First-principles data

TaRuPt4 in F-43m
functional: HSE06
spin polarisation near the Fermi level: -24.20 %
largest atomic spin magnetic moment: 2.027 μ_B

double perovskite Sr2CoNbO6 in Fm-3m
functional: r2SCAN
cell parameter a: 7.770 Å
density: 5.991 g/cc
mean NN distance: 2.085 Å

Fr2NiH4 in I4/mmm
functional: HSE06
formation enthalpy: -0.22 eV per atom

CuSc4MnSe8 in R3m
functional: HSE06
magnetization M: 0.29 μ_B/atom

Mn2CoAl in F-43m, under biaxial strain of +0.75% in the (110) plane
functional: HSE06
largest atomic spin magnetic moment: 3.744 μ_B

NaMg5 in P6/mmm
functional: r2SCAN
electronic density of states near the Fermi level (within about 0.2 eV): 0.355 states/eV per atom
Hill-averaged shear modulus GH: 21.23 GPa
Young's modulus (Voigt–Reuss–Hill average): 50.55 GPa
elastic stiffness constant C11: 50.80 GPa
elastic stiffness constant C12: 13.96 GPa
elastic stiffness constant C13: 11.19 GPa

ReSnTeS2Se in Cm
functional: LDA
electronic density of states near the Fermi level (within about 0.4 eV): 0.409 states/eV per atom

Pd5Ag in C2/m, +2% biaxial (001) strain at constant perpendicular cell length
functional: PBEsol
calculated bandgap: 0.00 eV

VFe in P4/mmm
functional: PBEsol
formation enthalpy: -0.16 eV per atom

RhCo3 in Imm2
functional: LDA
lowest ω_opt(Γ) (< 0 if imaginary): 153.8 1/cm

BaCa2CuSi2O8 in P-3m1
functional: r2SCAN
mean atomic volume: 12.4 Å³ per atom

Zr5Zn2C3 in R-3m
functional: PBEsol
formation enthalpy: -0.64 eV per atom

Sc4Au3Cu in P4/mmm, under biaxial strain of -0.75% in the (001) plane
functional: vdW-DF-cx
electronic density of states near the Fermi level (within about 0.2 eV): 0.744 states/eV per atom

Ba4Co2AuZn in P-6m2
functional: SevenNet-0 (machine-learned potential)
mean atomic volume: 39.3 Å³ per atom

BiNi2GaO6 in R3
functional: PBEsol+SOC
electronic density of states near the Fermi level (within about 0.2 eV): 0.294 states/eV per atom
largest atomic spin magnetic moment: 1.288 μ_B
maximum magnitude of the site-projected orbital moment: 0.116 μ_B

Zr3Sc3Rh4In6 in Amm2, under 8 GPa
functional: PET-OMat-S (machine-learned potential)
mean atomic volume: 18.9 Å³ per atom

Pt6GeSi2 in Fmmm, under biaxial strain of -0.8% in the (001) plane
functional: PET-OMAD-S (machine-learned potential)
mean atomic volume: 15.5 Å³ per atom

ordered Mg0.5Cd0.5S0.5Te0.5 in R3m
functional: LDA
remark: doubtful: it includes the strain energy of another functional's geometry
formation enthalpy: -0.77 eV per atom

PuAsTe in P4/nmm
functional: WC
electronic density of states near the Fermi level (within about 0.2 eV): 2.366 states/eV per atom
spin polarisation near the Fermi level: 90.15 %
largest atomic spin magnetic moment: 4.737 μ_B

Pb2ZrSnO6 in Pmm2, under biaxial strain of -1% in the (001) plane
functional: PBEsol
calculated bandgap: 2.68 eV

La3In2Ga in P-3m1, +1.6% biaxial strain in the (11-20) plane
functional: LDA
electronic density of states near the Fermi level (within about 0.2 eV): 0.664 states/eV per atom

KRb3Li4Te4 in P-1
functional: r2SCAN
calculated bandgap: 2.91 eV

Hg4GeSTe4 in I4mm
functional: r2SCAN
calculated bandgap: 0.00 eV

R-Nb2O5 in C2/m
functional: rev-vdW-DF2
remark: doubtful
hole effective mass (harmonic mean over directions): 1.944 m0

Ba2PrRuO6 in P4/mmm, +3% uniaxial strain along [100]
functional: HSE06
largest atomic spin magnetic moment: 1.506 μ_B
measured: unstrained Ba2PrRuO6 (P21/c): ordered moment = 2.2 μB (for Pr, give or take 0.1, at 7 K, by neutron diffraction)

Ni2SnSb in P-6m2
functional: PBEsol
formation enthalpy: -0.34 eV per atom

Na2TlPO4 in I-42m
functional: HSE06
remark: doubtful
hole effective mass (harmonic mean over directions): 0.829 m0

YFeCo in Imma
functional: r2SCAN
calculated bandgap: 0.00 eV

Cs2SnBr4I2 in I4/mmm
functional: PBEsol
mean atomic volume: 38.0 Å³ per atom

Pt2MnGa in Fm-3m, at the lattice parameters of Ni2MnGa
functional: WC
electronic density of states near the Fermi level (within about 0.2 eV): 0.579 states/eV per atom
average Fermi velocity: 4.703 10⁵ m/s
spin polarisation near the Fermi level: -32.18 %
largest atomic spin magnetic moment: 3.170 μ_B

Sc7Ni2Te2 in Imm2, -1.5% uniaxial strain along [100]
functional: r²SCAN+rVV10
mean atomic volume: 21.2 Å³ per atom

ScVTa2O8 in P2, under biaxial strain of +3% in the (001) plane
functional: HSE06
calculated bandgap: 2.98 eV